First-principles data

* In3GaN2SbAs [Cm]: LDA calculated E_gap 0.00 eV
* LaRh2SiAs [I4mm]: HSE06 calculated E_gap 0.00 eV
* BaSrCa2Ge2 [Pmn2_1], in the BaSrCa2Sn2 lattice: PBEsol calculated E_gap 0.36 eV
* hexagonal InGaO3 [P6_3/mmc], ε_[11-20] = -0.75%, uniaxial: HSE06 calculated E_gap 3.30 eV; vs lab value: unstrained InGaO3 (β-Ga2O3 type, C2/m): band gap = 3.3 eV (approximate)
* Co4Ti3Fe [Im-3m]: vdW-DF-cx calculated E_gap 0.00 eV
* Sr2Ru4Si2AsP [Amm2], ε_[010] = -1%, uniaxial: PBEsol+DMFT calculated E_gap 0.00 eV
* Al2Ga2NAs3 [Pmm2]: TPSS (remark: doubtful: the gap is so narrow that the bands may be crossed or inverted) calculated E_gap 0.09 eV
* α-MoTe2, ε_[0001] = -1.5%, uniaxial: LDA calculated E_gap 0.51 eV; vs lab value: unstrained MoTe2 (2H hexagonal, P63/mmc): band gap = 0.83 eV
* AgHg2AlTe4 [I-42m]: PBEsol (remark: doubtful: the gap is so narrow that the bands may be crossed or inverted) calculated E_gap 0.13 eV
* B2Al2N3As [Pmm2]: HSE06 calculated E_gap 0.00 eV
* Y3AlN [Pm-3m], on the lattice of Sc3AlN: LDA calculated E_gap 0.00 eV
* Al3PAsSb [Cm]: HSE06 calculated E_gap 1.32 eV